First-principles data

With r2SCAN+rVV10, we obtain for HfSb2S5 [C2/m] a ρ of 5.11 g cm⁻³, a decomposition energy (negative if stable) of 12 meV atom⁻¹ and a cohesive energy Ec of 4.32 eV/atom.

With HSE06 hybrid DFT, we obtain for 2H-MoTe2 a calculated Eg^dir of 1.40 eV. In experiments on it, the smallest direct gap is 1.06 eV (spectroscopic ellipsometry).

Calculations on Dy2BiN [P4/nmm] with PBEsol, at 300 K with vibrations yield a V(300 K) from PBEsol including phonons of 22.81 Å3/atom.

With r2SCAN+rVV10, we obtain for AgBiCdSe3 [P3m1] (remark: without LO-TO splitting) a highest-frequency Γ mode without LO–TO splitting of 174 cm-1.

Calculations on KSeCN [R3m] with HSE06 hybrid DFT yield a calculated bandgap of 4.56 eV.

Calculations on CuZnSn3P5 [P1] with HSE06 hybrid DFT yield a calculated bandgap of 1.06 eV.

With r2SCAN meta-GGA, we obtain for Na2Re3O9 [P-3m1] a ρ of 7.51 g cm⁻³, a decomposition energy (negative if stable) of 25 meV atom⁻¹, a cohesive energy Ec of 5.45 eV/atom and a DOS at EF of 0.27 per eV per atom.

With r2SCAN+rVV10, we obtain for Nb5As2I8 [C2/m] a formation energy of -0.61 eV/atom.

Calculations on Rb4Ba5W7O28 [P-4] with r2SCAN meta-GGA yield a high-frequency dielectric constant of 2.99, a lowest zone-centre optical mode frequency of 14 cm-1 and a highest Γ-point phonon frequency including LO–TO splitting of 947 cm-1.

Calculations on Ti3Ta2S7 [P3m1] with r2SCAN+D4 (remark: the magnetic order is undecided) yield a magnetic moment of 0.17 μB per atom.

Calculations on LaIrSi2 [Cmcm] with r2SCAN with the coupling to phonons yield a Sommerfeld constant γ from r2SCAN of 6.98 mJ/(mol K²).

Calculations on BaSrTi2N4 [P4mm] with r2SCAN meta-GGA yield a ρ of 5.12 g cm⁻³, a decomposition energy (negative if stable) of 14 meV atom⁻¹ and a cohesive energy Ec of 5.60 eV/atom.

Calculations on half-Heusler LiInGe [F-43m] with r2SCAN meta-GGA yield a Q_LSP (−ε′/ε″) at 250 nm of 1.24, a reflectance at 250 nm of 69 %, a visible light transmission (VLT) at 10 nm film thickness of 24 % and a polarised reflectance contrast ΔR at 250 nm of 0 points.

Calculations on NaZn3ScS5 [R3m] with r2SCAN meta-GGA yield a volume per atom of 19.9 Å3/atom.

With HSE06+D3, we obtain for LiBeAs [Pnma] a calculated bandgap of 1.53 eV.

Calculations on Pd4Be3 [P4/mmm] with DFT (PBEsol) yield a room-temperature resistivity of 5.1 μΩ·cm.